DFT (PBEsol) run on AlNb2TiC2 in P3m1 finished: lattice parameter a = 3.092 Å, unit cell dimension c = 18.71 Å
DFT (LDA) run on ZrN in P6_3/mmc finished: volume = 12 Å³ per atom [experiment: ZrN (Fm-3m): volume = 11.99 Å³/atom (diffraction)]
PET-OMat-S (machine-learned potential) run on Na3I2Br in P-6m2 finished: elastic stiffness coefficient c44 = 4.53 GPa, Poisson's ratio (Voigt–Reuss–Hill average) = 0.311, polycrystalline longitudinal sound velocity = 2.724 km s⁻¹, transverse wave speed c_T in a polycrystalline solid = 1.427 km s⁻¹, Debye temperature derived from elastic moduli = 148.6 K
DFT (PBE) run on SbNbS4 in P2/m, isolated sheet, 1 monolayer finished: DOS within ~0.2 eV of E_F = 0.184 states/eV per atom
DFT (r2SCAN) run on MgCu2-type Rh2Ba, substitutional Sr on the Ba site, substituted fraction x = 1/8 finished: energy of substitution = -0.4 eV
DFT (LDA) run on WAg4O4 in I4/mmm finished: lowest zone-center optical phonon frequency (negative if imaginary) = -152.6 cm⁻¹
rev-vdW-DF2 run on orthorhombic RuB2, neutral C interstitial, supercell of 24 atoms, under boron-rich conditions (remark: doubtful: it includes the strain energy of another functional's geometry) finished: formation enthalpy = 5.3 eV
WC run on (11-20)-oriented AlYO3 surface in R-3c, 8.0 Å slab (remark: doubtful: it includes the strain energy of another functional's geometry) finished: E_surf = 1.6 J m-2
DFT (r2SCAN) run on ZrTiS4 in Pc (remark: doubtful: it includes the strain energy of another functional's geometry) finished: heat of formation = -1.5 eV/atom
r2SCAN+SOC run on Tl3Th, (111)-oriented slab, thickness ≈ 11 Å, Y substituted for the outermost Th (remark: doubtful) finished: E_vac − E_F = 4.0 eV
revPBE run on LaHg2 in P6/mmm, (11-20) surface, 7.5 Å film (remark: doubtful: it includes the strain energy of another functional's geometry) finished: E_surf = 0.6 J m-2
LAK run on Ga2AsSb in P3m1, (11-20) surface, 10.6 Å film finished: electron affinity = 3.9 eV
DFT (PBE) run on zinc blende ZnS in F-43m, substitutional In on the Zn site, substituted fraction x = 1/16 finished: cell spin magnetic moment = 0.926 μB, maximum local spin moment = 0.163 μB
DFT (PBEsol) run on (11-20)-oriented Cu3Au surface in R-3m, 4.0 Å slab finished: average nearest-neighbor distance ⟨d_NN⟩ = 2.475 Å, distance between the top and bottom atomic planes of the slab = 2.898 Å, minimum distance between any two atoms = 2.336 Å
DFT (PBE) run on Cd3Se2Te in P3m1, substitutional Bi on the Te site, substituted fraction x = 1/4 finished: lattice parameter a = 4.459 Å, unit cell dimension c = 11.16 Å, ⟨d⟩ from the doped site to its 4 NNs = 2.879 Å, change in average atomic volume = 0.492 %
MACE-MPA-0 (machine-learned potential) run on luzonite Al0.25Ga0.75As finished: transverse wave speed c_T in a polycrystalline solid = 2.672 km s⁻¹, Debye temperature derived from elastic moduli = 309.4 K
r2SCAN+D3(BJ) run on MoW3S4TeSe3 in Pm (remark: doubtful) finished: conduction-band effective mass = 0.57 mₑ
r2SCAN+SOC run on W2TaSi6 in C2/m, neutral Si vacancy (next to 5 Si and 5 W), 27-atom supercell, elemental reference states (remark: doubtful: it includes the strain energy of another functional's geometry) finished: formation enthalpy = 2.7 eV
DFT (PBEsol) run on (100)-oriented ordered PtGe0.5Si0.5 surface in Pmma, 5.0 Å slab (remark: doubtful: it includes the strain energy of another functional's geometry) finished: E_surf = 1.0 J m-2
DFT (PBEsol) run on Hf4ZrTi2IrSi8 in Pm, Ni substituting for Si (site 8 of 8), 1 in 16 finished: DOS within ~0.4 eV of E_F = 0.434 states/eV per atom
DFT (PBEsol) run on Al2NP in R3m, substitutional C on the P site, substituted fraction x = 1/7 finished: lattice parameter a = 3.389 Å, unit cell dimension c = 17.24 Å, ⟨d⟩ from the doped site to its 4 NNs = 1.943 Å, change in average atomic volume = -4.551 %
DFT (LDA) run on InSb, (110) film, about 9 Å thick, with N for the outermost Sb finished: calculated VBM–CBM gap = 0.0 eV
HSE06@PBE run on reidite (ZrSiO4), (001) slab, 7.8 Å slab finished: calculated lowest direct bandgap = 6.332 eV
HSEsol run on In2MgSe4 in R-3m finished: calculated lowest direct bandgap = 1.140 eV
DFT (r2SCAN) run on WMoN2 in P3m1, (11-20) surface, 8.8 Å film finished: E_surf = 1.3 J m-2
DFT (PBE) run on NiSi3P4 in Fmm2, neutral P on the Ni site, 32-atom supercell at +0.75% equibiaxial strain parallel to (110), pure elements as reservoirs (remark: doubtful: it includes the strain energy of another functional's geometry) finished: formation enthalpy = 3.9 eV
DFT (LDA) run on BAlAsBi in R3m, (11-20) surface, 7.9 Å film finished: E_surf = 0.9 J m-2
DFT (PBE) run on ordered Sn0.5Ge0.5O2 in C2 finished: mean Ge–neighbor distance (4 nearest neighbors) = 1.768 Å
PBE0 run on MgGeN2 in P3m1, neutral N vacancy (next to 1 Ge), 36-atom cell (remark: doubtful) finished: cell spin magnetic moment = 0.500 μB, maximum local spin moment = 0.023 μB
DFT (LDA) run on (001)-oriented oP10-FeB4 surface, 4.5 Å slab (remark: doubtful: it includes the strain energy of another functional's geometry) finished: E_surf = 2.9 J m-2
LDA (VWN) run on ReMoS4 in Pmma, isolated sheet, 1 monolayer finished: DOS within ~0.2 eV of E_F = 0.509 states/eV per atom
DFT (PBE) run on half-Heusler ZrCoSb in F-43m, (110) surface, 4.3 Å film finished: calculated VBM–CBM gap = 0.2 eV